Calculated properties

According to r²SCAN, BeZn3SeTe3 in Pmm2 has a unit-cell edge length a of 4.153 Å, a cell length b of 8.373 Å, a lattice parameter c of 5.861 Å, a density of 5.433 g/cc, a mean NN distance of 2.479 Å and a mean Te–neighbor distance (4 nearest neighbors) of 2.596 Å.

According to OFR2, triclinic CdRbSbBr₃Cl₃ in P1, triclinic has an electron effective mass of 1.01 m_e.

At the PBEsol level, tetragonal SrSe₃ in P4̄2₁m, tetragonal (remark: doubtful) shows a hole effective mass (harmonic mean over directions) of 0.917 m_e.

At the PBEsol level, W3Si4 in I4/mmm shows an elastic stiffness constant C33 of 501.8 GPa, an elastic stiffness constant C44 of 222.9 GPa, a Poisson's ratio (Hill) of 0.194, an aggregate compressional wave velocity VP of 6.573 km/s, a transverse wave speed cT in a polycrystalline solid of 4.052 km/s and an elastic Debye temperature θD of 556.6 K.

According to r²SCAN, foordite Nb₂SnO₆ (uniaxially strained by -2.4% along [100]) has a volume of 12.9 A^3/atom. Experimentally, unstrained Nb2SnO6 (C2/c) has a volume of 12.87 Å³/atom (diffraction).

At the r²SCAN level, Sr3CaZn2N3Cl3 in Cm shows a direction-averaged optical dielectric constant of 4.665 and a directionally averaged long-wavelength refractive index of 2.160.

At the vdW-DF2 level, cubic SnAgSb in F4̄3m, cubic (uniaxially strained by +2.25% along [001]) (remark: doubtful) shows a softest optical mode frequency at q = 0 (negative if unstable) of -35.66 cm-1.

According to DSH, cubic IrTaSi in F4̄3m, cubic (uniaxially strained by -1.5% along [111]) has a computed minimum direct band gap of 1.855 eV.

At the r2SCAN-L level, cubic Ni₂LiSi in Fm3̄m, cubic shows a volume of 10.5 A^3/atom.

At the PET-MAD-S 1.6+D3(BJ) (machine-learned potential) level, CdSnPAs in I212121 shows a volume of 26.4 A^3/atom.

According to LDA, hexagonal LiO in P6̄2m, hexagonal (uniaxially strained by +2% along [11̄00]) has a volume of 7.9 A^3/atom. Measurements on unstrained LiO (P63/mmc) find a volume of 8.47 Å³/atom (diffraction).

According to PBEsol, rhombohedral ordered K₁.₅Li₁.₅P in R3̄m, rhombohedral has a softest optical mode frequency at q = 0 (negative if unstable) of 66.18 cm-1, a direction-averaged optical dielectric constant of 5.821 and a directionally averaged long-wavelength refractive index of 2.413.

At the r²SCAN level, monoclinic NbAsP in C2/m, monoclinic (+2.4% [001]/[010] shear strain) shows a mean NN distance of 2.540 Å, a shortest center-to-vertex distance in the As coordination polyhedron of 2.400 Å and a d_max from As to its first coordination shell of 2.791 Å.

According to PBEsol, monoclinic CaSrC₄N₄S₄ in C2, monoclinic has a formation energy per atom of -0.43 eV/atom.

According to PBEsol+DMFT, tetragonal CoSi₂ in I4/mcm, tetragonal (external pressure of 6 GPa) has a largest screened d-shell local moment in the paramagnetic phase of 0.053 Bohr magnetons, a maximum instantaneous local moment of a d shell of 1.310 Bohr magnetons and a QP mass enhancement of 1.145.

At the r²SCAN level, rhombohedral PbCaF₆ in R3̄, rhombohedral shows an electron effective mass of 0.67 m_e.

At the PBEsol level, tetragonal K₄RbCsTe₂H₂ in I4/mmm, tetragonal (remark: doubtful: the cell and its end members may not have kept one structure) shows a ΔH_mix relative to RbK₂TeH (P4/mmm) and CsK₂TeH (P4/mmm) of -0.103 meV/atom.

At the r2SCAN+rVV10 level, monoclinic ordered Ge₂.₅Si₁.₅C₃ in Cm, monoclinic (remark: doubtful: it includes the strain energy of another functional's geometry) shows a formation energy per atom of 0.44 eV/atom.

At the TM level, orthorhombic TiHf₄Sc in Amm2, orthorhombic shows a D(E) averaged from about 0.2 eV below to about 0.2 eV above EF of 0.729 states/eV per atom.

At the PBEsol level, cubic PdTiBa₂O₆ in Fm3̄m, cubic (remark: doubtful) shows an electron effective mass of 0.36 m_e.

At the HSE06 level, rhombohedral Au₃La₃SbP₂H₃ in R3, rhombohedral (keeping the La₃Au₃SbAs₂H₃ lattice) shows a mean NN distance of 2.193 Å and a mean bond length between the P site and its 3 nearest neighbours of 2.524 Å.

At the OFR2 level, tetragonal In₃NaP₂Se₂ in P4̄m2, tetragonal shows a computed band gap Eg of 0.92 eV.

At the MS-B86bl level, trigonal Ir₂BaO₆ in P3̄1m, trigonal shows a computed band gap Eg of 0.00 eV.

According to HSE06, rhombohedral ZnCd₂BeSe₄ in R3m, rhombohedral has a computed band gap Eg of 1.92 eV.